* ordered KYSiSe0.5S3.5 (P1): MACE-MPA-0 (machine-learned potential) enthalpy of formation -1.41 eV/atom
* ScAuSn (P63mc): r2SCAN cell volume per atom 21.5 Å3/atom [experiment: ScAuSn (F-43m): volume 22.04 Å³/atom (diffraction)]
* La3TaO7 (P-1), N_O center (site 6 of 7), substitution level 1/28: HSE06 calculated largest gap near EF 2.630 eV, calculated E_LUMO − E_HOMO 2.630 eV, net μ_spin per cell 1 μB [experiment: undoped La3TaO7 (orthorhombic weberite, Cmcm): band gap 4.6 eV]
* SrGeN2 (P2_1/c), neutral V_Sr center, 32-atom supercell: HSE06 calculated largest gap near EF 2.065 eV, calculated E_LUMO − E_HOMO 1.316 eV, net μ_spin per cell 2 μB, maximum atom-resolved spin moment 0.663 μB